Computed values

According to PBEsol, Nb₂Cr₂CN (P4mm) (ε_biax = -2.25% in the (001) plane) has a theoretical band gap of 0.00 eV.

According to PBEsol+D3(BJ), RbZn₄As₃ (P4/mmm) (ε = +1.6% along [110], all other strain components zero) has a theoretical band gap of 0.00 eV. In experiments on unstrained RbZn4As3 (P4/mmm), the band gap is 0.58 eV (polycrystal, Arrhenius fit of intrinsic resistivity above 595 K).

At the HSE06@PBE level, a sheet of Mo2SeS3 (+0.8% uniaxial strain along a shortest lattice vector) shows a theoretical band gap of 2.21 eV.

According to PBE, Zr4S4SeTe3 (R3m) has a theoretical band gap of 0.00 eV.

At the HSE06@PBE level, rutile MgF₂ (P4₂/mnm) ((001) biaxial strain, ε∥ = +3%, ε⊥ = 0) shows a theoretical band gap of 8.77 eV. Experiment gives unstrained MgF2 (P42/mnm) a band gap of 12.4 eV (reflectance).

At the optB86b-vdW level, rock-salt CsF (Fm-3m) shows a theoretical band gap of 5.46 eV. Measurements on it find a band gap of 9.8 eV (single crystal, direct).

According to PBE, Y₂Cr₂O₃S₃ (P-4m2) (using the Y₂Ti₂O₃S₃ cell parameters) has a theoretical band gap of 0.00 eV.

According to GW (G₀W₀@PBE), Al₄TeSe₂S (P3m1) (ε_biax = -0.75% in the (0001) plane) has a theoretical band gap of 1.44 eV.

At the PBE level, CePbGa₂O₆ (R32) (ε = -2.25% along [0001], all other strain components zero) shows a theoretical band gap of 0.43 eV.

According to HSE06@PBE, GeBiSb3S7 (P3m1) has a theoretical band gap of 0.77 eV.

According to HSE06, Ge₄S₂SeTe (Pm) has a theoretical band gap of 1.10 eV.

At the PBEsol0 level, SnGe₃S₂Se₂ (Pm) (ε = +2.4% along [010], all other strain components zero) shows a theoretical band gap of 2.13 eV.